DFT results

Be15CrO16 [Cm] | HSE06 hybrid DFT | computed band gap 3.64 eV
NiPdSi2 [Pmc21], dilute Mg solute | r2SCAN meta-GGA | enthalpy of solution of Mg -0.23 eV | Mg solution enthalpy at saturation 0.47 eV | ΔV_rel(Mg) 3.5 Å3
Bi2GaO5 [Cc] | HSE06 hybrid DFT | mean atomic volume 15.3 Å³/atom
alpha-scandium oxide hydroxide [Pnma] | HSE06 hybrid DFT | net spin moment 0.00 μ_B/atom
Heusler Ni2HfAl, (111) face, non-spin-polarized | DFT (PBEsol) | E_surf 2.36 J/m2
dizirconium silicide [I4/mcm] | the RPA on formation and cohesion (on r2SCAN's orbitals) | E_coh (RPA) 6.25 eV atom⁻¹
silicon(IV) sulfide [P42/nmc] | HSE06+D3 | mean atomic volume 20.0 Å³/atom [experiment: SiS2 (I-42d): volume 21.34 Å³/atom (diffraction)]
anti-rutile dititanium nitride | r2SCAN meta-GGA | theoretical density 4.95 g cm⁻³ | cohesive energy of the solid 6.18 eV atom⁻¹ | N(EF) 0.454 per eV per atom [experiment: density 4.91 g/cm³ (X-ray density)]
delafossite CuRhO2 | r2SCAN meta-GGA | net spin moment 0.00 μ_B/atom
B2 HfOs | r2SCAN, for its lowest face | surface energy γ 2.84 J/m2 | workfunction ϕ 4.54 eV
α-Ga4GeO8 [C2/m] | r2SCANh | computed min. direct gap 4.12 eV | computed energy gap including spin-orbit interaction 4.10 eV | theoretical density 5.70 g cm⁻³ | energy above the convex hull of competing phases 2 meV atom⁻¹
Mg2Te3O8 [C2/c] | HSE06+D3 | mean atomic volume 14.0 Å³/atom